Computed values

Compound & Space group & Case & Theory & Result & experimental value \\
\hline
Sc$_{2}$AsS & P6$_{3}$/mmc, no. 194 & - & DFT-r2SCAN & ρ 4.212 g/cm³; average nearest-neighbor distance 2.672 Å; length of lattice vector a 3.758 Å; c-axis length 12.70 Å; average S-site bond length (6 nearest neighbors) 2.720 Å & - \\
Mo$_{2}$NbC$_{2}$N & Amm2, no. 38 & - & DFT-PBEsol & ρ 8.631 g/cm³; average nearest-neighbor distance 2.185 Å; length of lattice vector a 2.818 Å; length of lattice vector b 8.739 Å; c-axis length 5.044 Å; average Mo-site bond length (6 nearest neighbors) 2.182 Å & - \\
ordered Mg$_{2}$Ta$_{0.5}$Nb$_{0.5}$N$_{3}$ & C2, no. 5 & - & DFT-HSE06 & ρ 5.163 g/cm³; average nearest-neighbor distance 2.002 Å; length of lattice vector a 9.462 Å; length of lattice vector b 6.147 Å; c-axis length 5.678 Å; lattice parameter β (conventional cell) 117.6 deg & - \\
ordered ScTe$_{0.5}$Se$_{1.5}$ & Cm, no. 8 & - & DFT-PBEsol & ρ 5.704 g/cm³; average nearest-neighbor distance 2.661 Å; mean bond length at the Te site for 4-fold coordination 2.891 Å; mean bond length at the Se site for 4-fold coordination 2.771 Å & - \\
ordered Hf$_{0.5}$Ti$_{0.5}$CoW & Imm2, no. 44 & - & DFT-r2SCAN & ρ 13.02 g/cm³; average nearest-neighbor distance 2.649 Å; length of lattice vector a 5.038 Å; length of lattice vector b 5.083 Å; c-axis length 7.093 Å; average Co-site bond length (6 nearest neighbors) 2.527 Å & - \\
InSc$_{2}$Ag & Pmmm, no. 47 & - & DFT-r2SCAN & ρ 6.128 g/cm³; average nearest-neighbor distance 2.988 Å; length of lattice vector a 3.413 Å; length of lattice vector b 3.418 Å; c-axis length 7.261 Å; average Ag-site bond length (12 nearest neighbors) 3.107 Å & - \\
AgYTe$_{2}$ & Pmm2, no. 25 & - & DFT-r2SCAN & ρ 6.447 g/cm³; average nearest-neighbor distance 2.911 Å; length of lattice vector a 4.496 Å; length of lattice vector b 5.790 Å; c-axis length 4.472 Å; mean distance between the Te site and its first-shell neighbors 3.045 Å & AgYTe2 (trigonal, CuScS2 type, P3m1): density = 6.6 g/cm³ (X-ray) \\
BaC2N2S2 & C2/c & - & DFT-r2SCAN & ρ 2.755 g/cm³; average nearest-neighbor distance 1.543 Å; length of lattice vector a 10.45 Å; length of lattice vector b 6.851 Å; c-axis length 8.540 Å; lattice parameter β (conventional cell) 90.42 deg & a = 10.188, b = 6.872, c = 8.522 Å (diffraction, on the paper's own axes) \\
Sn$_{2}$Pd$_{2}$Sr & I4/mmm, no. 139 & - & DFT-r2SCAN & ρ 7.471 g/cm³; average nearest-neighbor distance 2.838 Å; length of lattice vector a 4.702 Å; c-axis length 10.81 Å; average Pd-site bond length (4 nearest neighbors) 2.652 Å & - \\
AlCuTa$_{2}$ & I4/mmm, no. 139 & - & DFT-r2SCAN & ρ 12.02 g/cm³; average nearest-neighbor distance 2.792 Å; length of lattice vector a 3.949 Å; c-axis length 8.019 Å; average Cu-site bond length (12 nearest neighbors) 2.807 Å & - \\
Pt$_{3}$Na$_{2}$Te$_{4}$ & Fmmm, no. 69 & - & DFT-r2SCAN & ρ 7.768 g/cm³; average nearest-neighbor distance 2.781 Å; length of lattice vector a 5.727 Å; length of lattice vector b 12.62 Å; c-axis length 13.50 Å; average Na-site bond length (15 nearest neighbors) 3.685 Å & - \\
Mo$_{5}$Nb & P4/mmm, no. 123 & - & DFT-r2SCAN & ρ 9.911 g/cm³; average nearest-neighbor distance 2.738 Å; length of lattice vector a 3.172 Å; c-axis length 9.538 Å; average Nb-site bond length (8 nearest neighbors) 2.779 Å & - \\
ordered In$_{2}$STe$_{1.5}$Se$_{0.5}$ & P1, no. 1 & - & DFT-r2SCAN & ρ 4.976 g/cm³; average nearest-neighbor distance 2.560 Å; length of lattice vector a 7.272 Å; length of lattice vector b 7.378 Å; c-axis length 7.413 Å; mean bond length at the Te site for 3-fold coordination 2.833 Å & - \\
ordered Zn$_{2}$BiI$_{0.5}$Br$_{0.5}$ & I$\bar{4}$, no. 82 & - & DFT-r2SCAN & ρ 5.881 g/cm³; average nearest-neighbor distance 2.682 Å; length of lattice vector a 6.233 Å; c-axis length 12.88 Å; average Bi-site bond length (4 nearest neighbors) 2.635 Å & - \\
Pd$_{7}$NiFe & Fmm2, no. 42 & - & DFT-r2SCAN & ρ 11.13 g/cm³; average nearest-neighbor distance 2.642 Å; length of lattice vector a 3.873 Å; length of lattice vector b 11.36 Å; c-axis length 11.65 Å; mean bond length at the Fe site for 12-fold coordination 2.681 Å & - \\
InNaSTe & Cc, no. 9 & - & DFT-r2SCAN & ρ 3.879 g/cm³; average nearest-neighbor distance 2.628 Å; length of lattice vector a 9.670 Å; length of lattice vector b 9.778 Å; c-axis length 7.004 Å; lattice parameter β (conventional cell) 129.7 deg & - \\
La2SnSi3Sb2 & Fmmm & - & DFT-r2SCAN & ρ 6.211 g/cm³; average nearest-neighbor distance 3.195 Å; length of lattice vector a 8.999 Å; length of lattice vector b 9.072 Å; c-axis length 9.489 Å; mean bond length at the Sn site for 12-fold coordination 3.249 Å & - \\
Pt$_{5}$Pd$_{3}$B$_{4}$ & Cm, no. 8 & - & DFT-r2SCAN & ρ 14.29 g/cm³; average nearest-neighbor distance 2.127 Å; length of lattice vector a 8.877 Å; length of lattice vector b 6.450 Å; c-axis length 6.927 Å; lattice parameter β (conventional cell) 128.4 deg & - \\
Ga$_{2}$La$_{2}$O$_{2}$Se$_{3}$S & Pmc2$_{1}$, no. 26 & - & DFT-r2SCAN & ρ 5.954 g/cm³; average nearest-neighbor distance 2.200 Å; length of lattice vector a 5.650 Å; length of lattice vector b 6.000 Å; c-axis length 11.82 Å; mean S NN distance 2.251 Å & - \\
ordered Sn$_{0.5}$Si$_{0.5}$PbO$_{4}$ & P2/m, no. 10 & - & DFT-HSE06 & ρ 8.118 g/cm³; average nearest-neighbor distance 1.959 Å; length of lattice vector a 4.701 Å; length of lattice vector b 3.160 Å; c-axis length 9.491 Å; lattice parameter β (conventional cell) 91.25 deg & - \\
Al2GeO & I-42d & - & DFT-r2SCAN & ρ 3.765 g/cm³; average nearest-neighbor distance 2.082 Å; length of lattice vector a 4.888 Å; c-axis length 10.53 Å; average O-site bond length (4 nearest neighbors) 1.961 Å & - \\
CoCu$_{3}$ & Pmmm, no. 47 & - & DFT-PBEsol & ρ 9.339 g/cm³; average nearest-neighbor distance 2.454 Å; length of lattice vector a 2.454 Å; length of lattice vector b 3.596 Å; c-axis length 5.028 Å; average Cu-site bond length (12 nearest neighbors) 2.506 Å & - \\
NaScBa$_{2}$O$_{4}$ & P4/mmm, no. 123 & - & DFT-r2SCAN & ρ 4.516 g/cm³; average nearest-neighbor distance 2.267 Å; length of lattice vector a 4.120 Å; c-axis length 8.805 Å; average Na-site bond length (2 nearest neighbors) 2.154 Å & - \\
AlAgSiO$_{4}$ & I$\bar{4}$, no. 82 & - & DFT-r2SCAN & ρ 4.019 g/cm³; average nearest-neighbor distance 1.758 Å; length of lattice vector a 4.922 Å; c-axis length 7.741 Å; average O-site bond length (3 nearest neighbors) 1.931 Å & - \\
GaAuTe$_{2}$ & I$\bar{4}$2d, no. 122 & - & DFT-r2SCAN & ρ 7.203 g/cm³; average nearest-neighbor distance 2.676 Å; length of lattice vector a 6.261 Å; c-axis length 12.28 Å; average Au-site bond length (4 nearest neighbors) 2.731 Å & - \\
ceria (CeO$_{2}$) & Fm$\bar{3}$m, no. 225 & -2.4% biaxial strain in the (001) plane & DFT-PBEsol & ρ 7.484 g/cm³; average nearest-neighbor distance 2.316 Å; shortest O–X distance (X in the first shell) 2.316 Å; first-shell O bond distance (max.) 2.316 Å; strain perpendicular to the (001) plane 1.576 % & unstrained CeO2 (fluorite, Fm-3m): density = 7.216 g/cm³ (299 K, X-ray density) \\
ZnInAsO & R$\bar{3}$m, no. 166 & - & DFT-PBEsol & ρ 6.805 g/cm³; average nearest-neighbor distance 2.318 Å; length of lattice vector a 3.845 Å; c-axis length 31.00 Å; average In-site bond length (4 nearest neighbors) 2.252 Å & - \\
TiAuGa & F-43m & -2.4% biaxial strain in the (001) plane & DFT-r2SCAN & ρ 9.587 g/cm³; average nearest-neighbor distance 2.608 Å; shortest Ga–X distance (X in the first shell) 2.608 Å; first-shell Ga bond distance (max.) 2.608 Å; strain perpendicular to the (001) plane 3.281 % & - \\
AlZnBSe$_{4}$ & I$\bar{4}$, no. 82 & - & DFT-r2SCAN & ρ 4.524 g/cm³; average nearest-neighbor distance 2.178 Å; length of lattice vector a 5.596 Å; c-axis length 9.825 Å; mean distance between the Se site and its first-shell neighbors 2.077 Å & - \\
AgCuTi & P6$_{3}$/mmc, no. 194 & - & DFT-r2SCAN & ρ 8.152 g/cm³; average nearest-neighbor distance 2.581 Å; length of lattice vector a 4.447 Å; c-axis length 5.217 Å; mean bond length at the Cu site for 11-fold coordination 2.745 Å; mean bond length at the Ag site for 11-fold coordination 2.745 Å & - \\
ordered HgSe$_{0.5}$S$_{0.5}$ & C2/m, no. 12 & - & DFT-r2SCAN & ρ 8.513 g/cm³; average nearest-neighbor distance 2.500 Å; length of lattice vector a 14.07 Å; length of lattice vector b 3.991 Å; c-axis length 7.539 Å; lattice parameter β (conventional cell) 109.2 deg & - \\
NiPrSi$_{2}$ & Amm2, no. 38 & - & DFT-PBEsol & ρ 5.492 g/cm³; average nearest-neighbor distance 2.389 Å; length of lattice vector a 4.114 Å; length of lattice vector b 5.824 Å; c-axis length 6.456 Å; mean distance between the Si site and its first-shell neighbors 2.181 Å & - \\